Computed values

When BaPbGe$_2$ (barium lead germanide) (C2/m) is calculated with PET-OMAD-S (machine-learned potential), the shear modulus (Hill average) is 15.57 GPa, the Young's modulus (Hill average) is 40.99 GPa, the highest zone-centre vibration of the computed cell is 179.6 cm⁻¹, the Poisson's ratio (Hill average) is 0.316, the longitudinal speed of sound in a polycrystal is 2.796 km/s and the transverse speed of sound in a polycrystal is 1.449 km/s.
When ordered Si$_{0.75}$Ge$_{0.25}$O$_2$ (C2) is calculated with GGA-PBEsol, the shear modulus (Hill average) is 33.19 GPa, the Young's modulus (Hill average) is 57.04 GPa and the energy of mixing from SiO2 and GeO2 in the P41212 structure is 6.623 meV/atom.
When ordered Hf$_{0.5}$Ti$_{0.5}$Si$_2$ (Amm2) is calculated with PET-MAD-S 1.6 (machine-learned potential), the shear modulus (Hill average) is 96.13 GPa and the Young's modulus (Hill average) is 231.4 GPa.
We ran PET-OMat-S (machine-learned potential) on ScAuGe (scandium gold germanide) (F-43m) and found that its shear modulus (Hill average) is 35.73 GPa, its Young's modulus (Hill average) is 96.00 GPa, its elastic constant C11 is 127.9 GPa, its elastic constant C12 is 89.49 GPa, its elastic constant C44 is 54.11 GPa and its Poisson's ratio (Hill average) is 0.344.
We ran GFN1-xTB (tight binding) on NaCl-type aluminum arsenide and found that its shear modulus (Hill average) is 32.44 GPa, its Young's modulus (Hill average) is 87.06 GPa, its elastic constant C11 is 200.4 GPa, its elastic constant C12 is 37.43 GPa and its elastic constant C44 is 15.53 GPa. Measurements on AlAs (F-43m) find a shear modulus of 42.4 GPa and a Young's modulus of 116 GPa.
When BaSrTiNbO$_6$ (F-43m) is calculated with MACE-MPA-0 (machine-learned potential), the shear modulus (Hill average) is 88.98 GPa, the Young's modulus (Hill average) is 225.7 GPa, the highest zone-centre vibration of the computed cell is 666.7 cm⁻¹, the energy of mixing from Sr2TiNbO6 and Ba2TiNbO6 in the I4/m structure is 8.344 meV/atom, the Poisson's ratio (Hill average) is 0.268 and the longitudinal speed of sound in a polycrystal is 7.000 km/s.
When TiMoGe2Si2 (C2) is calculated with PET-OMAD-S (machine-learned potential), the shear modulus (Hill average) is 104.7 GPa, the Young's modulus (Hill average) is 255.7 GPa, the Poisson's ratio (Hill average) is 0.221, the longitudinal speed of sound in a polycrystal is 6.617 km/s, the transverse speed of sound in a polycrystal is 3.958 km/s and the elastic Debye temperature is 537.2 K.
We ran MACE-MPA-0 (machine-learned potential) on NiCuAl (P3m1) and found that its shear modulus (Hill average) is 48.40 GPa, its Young's modulus (Hill average) is 129.3 GPa, its elastic constant C11 is 197.8 GPa, its elastic constant C12 is 89.94 GPa, its elastic constant C13 is 86.65 GPa and its elastic constant C33 is 264.6 GPa.
We ran PET-OMAD-S (machine-learned potential) on ordered SrTe$_{0.75}$Se$_{0.25}$ (Pm-3m) and found that its shear modulus (Hill average) is 22.40 GPa, its Young's modulus (Hill average) is 56.31 GPa, its energy of mixing from SrTe and SrSe in the Fm-3m structure is 26.59 meV/atom, its Poisson's ratio (Hill average) is 0.257, its longitudinal speed of sound in a polycrystal is 3.744 km/s and its transverse speed of sound in a polycrystal is 2.140 km/s.
We ran PET-OMat-S (machine-learned potential) on ordered HgSe$_{0.375}$S$_{0.125}$Te$_{0.5}$ (P3m1) and found that its shear modulus (Hill average) is 12.40 GPa, its Young's modulus (Hill average) is 33.39 GPa, its elastic constant C11 is 54.31 GPa, its elastic constant C12 is 30.77 GPa, its elastic constant C13 is 23.24 GPa and its elastic constant C33 is 63.81 GPa.
When ordered Al$_{0.25}$In$_{0.75}$N (P-43m) is calculated with GGA-PBEsol, the shear modulus (Hill average) is 64.70 GPa, the Young's modulus (Hill average) is 169.7 GPa, the energy of mixing from InN and AlN in the F-43m structure is 32.93 meV/atom, the Poisson's ratio (Hill average) is 0.312, the Vickers hardness (empirical estimate) is 9.770 GPa and the longitudinal speed of sound in a polycrystal is 6.125 km/s.
We ran rev-vdW-DF2 on cubic gallium arsenide (remark: doubtful) and found that its shear modulus (Hill average) is 36.04 GPa, its Young's modulus (Hill average) is 89.82 GPa, its elastic constant C11 is 94.37 GPa, its elastic constant C12 is 41.25 GPa, its elastic constant C44 is 44.21 GPa and its Poisson's ratio (Hill average) is 0.246. Experiment gives GaAs (F-43m) a shear modulus of 47 GPa (polycrystal, 298 K), a Young's modulus of 118 GPa, a C11 of 119 GPa (zincblende, 300 K, recommended value), a C12 of 53.8 GPa (zincblende, 300 K, recommended value), a C44 of 59.4 GPa (zinc blende, 300 K) and a Poisson's ratio of 0.24.
When Ca$_8$Bi$_3$SbO$_2$ (Amm2) is calculated with SevenNet-0 (machine-learned potential), the shear modulus (Hill average) is 20.90 GPa, the Young's modulus (Hill average) is 53.81 GPa, the highest zone-centre vibration of the computed cell is 313.3 cm⁻¹, the energy of mixing from Ca4Sb2O and Ca4Bi2O in the I4/mmm structure is 1.390 meV/atom, the Poisson's ratio (Hill average) is 0.287 and the longitudinal speed of sound in a polycrystal is 3.794 km/s.
When manganese pyrovanadate (C2/m) is calculated with LDA, the shear modulus (Hill average) is 47.47 GPa, the Young's modulus (Hill average) is 128.1 GPa, the largest spin moment on one atom is 3.518 μB, the Poisson's ratio (Hill average) is 0.349, the longitudinal speed of sound in a polycrystal is 6.952 km/s and the transverse speed of sound in a polycrystal is 3.346 km/s. Measurements on Mn2V2O7 (alpha, triclinic, P-1) find an ordered moment of 5.19 μB (single crystal, for Mn, 4 K, single-crystal neutron diffraction refinement).
We ran PET-OMAD-S (machine-learned potential) on TiNbCu$_4$ intermetallic (Amm2) and found that its shear modulus (Hill average) is 40.87 GPa, its Young's modulus (Hill average) is 112.6 GPa, its Poisson's ratio (Hill average) is 0.378, its longitudinal speed of sound in a polycrystal is 5.008 km/s, its transverse speed of sound in a polycrystal is 2.221 km/s and its elastic Debye temperature is 315.8 K.
When TaNb2P3 (Fdd2) is calculated with GGA-PBE, the shear modulus (Hill average) is 114.8 GPa, the Young's modulus (Hill average) is 287.7 GPa and the Poisson's ratio (Hill average) is 0.253.
We ran SevenNet-l3i5 (machine-learned potential) on Ru$_2$CoNi intermetallic (Pmmm) and found that its shear modulus (Hill average) is 89.69 GPa, its Young's modulus (Hill average) is 240.0 GPa, its Poisson's ratio (Hill average) is 0.338, its longitudinal speed of sound in a polycrystal is 5.821 km/s, its transverse speed of sound in a polycrystal is 2.881 km/s and its elastic Debye temperature is 417.3 K.
We ran PET-OMAD-S (machine-learned potential) on Sr6Ca5La3 (Pm) and found that its shear modulus (Hill average) is 7.24 GPa, its Young's modulus (Hill average) is 18.92 GPa, its highest zone-centre vibration of the computed cell is 156.2 cm⁻¹ and its energy of mixing from Sr3Ca4 and Sr3La4 in the R3m structure is 73.96 meV/atom.
We ran GGA-PBEsol on Cd2Hg3Se2Te3 (Imm2) (remark: doubtful) and found that its shear modulus (Hill average) is 13.93 GPa, its Young's modulus (Hill average) is 37.85 GPa, its Poisson's ratio (Hill average) is 0.359, its longitudinal speed of sound in a polycrystal is 2.994 km/s, its transverse speed of sound in a polycrystal is 1.404 km/s and its elastic Debye temperature is 148.0 K.
When tantalum (Im-3m) is calculated with PET-OMat-S (machine-learned potential), the shear modulus (Hill average) is 34.41 GPa, the Young's modulus (Hill average) is 97.26 GPa, the elastic constant C11 is 226.2 GPa, the elastic constant C12 is 167.9 GPa, the elastic constant C44 is 38.41 GPa and the Poisson's ratio (Hill average) is 0.413. Measurements on Ta (Im-3m) find a shear modulus of 70 GPa, a Young's modulus of 185.7 GPa (bcc, polycrystal, 298 K), a C11 of 260.23 GPa (cubic, single crystal, 298 K), a C12 of 158 GPa (bcc, single crystal), a C44 of 81.8 GPa (single crystal, 298 K, adiabatic) and a Poisson's ratio of 0.34 (polycrystal, 295 K).
We ran MACE-MPA-0 (machine-learned potential) on InBP$_2$ (R3m) and found that its shear modulus (Hill average) is 22.46 GPa, its Young's modulus (Hill average) is 61.01 GPa, its elastic constant C11 is 84.29 GPa, its elastic constant C12 is 42.13 GPa, its elastic constant C13 is 76.13 GPa and its elastic constant C33 is 180.0 GPa.
When ordered In$_{0.5}$Al$_{0.5}$P$_{0.5}$As$_{0.5}$ (Pmm2) is calculated with LDA, the shear modulus (Hill average) is 37.28 GPa, the Young's modulus (Hill average) is 95.56 GPa, the Poisson's ratio (Hill average) is 0.282, the longitudinal speed of sound in a polycrystal is 5.294 km/s, the transverse speed of sound in a polycrystal is 2.918 km/s and the elastic Debye temperature is 338.1 K.
We ran PET-MAD-S 1.6+D3(BJ) (machine-learned potential) on Al7InP6As2 (C2) and found that its shear modulus (Hill average) is 42.79 GPa, its Young's modulus (Hill average) is 108.1 GPa, its highest zone-centre vibration of the computed cell is 457.6 cm⁻¹ and its energy of mixing from In4P3As and Al4P3As in the I212121 structure is 7.546 meV/atom.
We ran SevenNet-0 (machine-learned potential) on TaNbN (tantalum niobium nitride) (P3m1) and found that its shear modulus (Hill average) is 78.75 GPa, its Young's modulus (Hill average) is 214.3 GPa, its elastic constant C11 is 360.0 GPa, its elastic constant C12 is 189.5 GPa, its elastic constant C13 is 197.9 GPa and its elastic constant C33 is 432.4 GPa.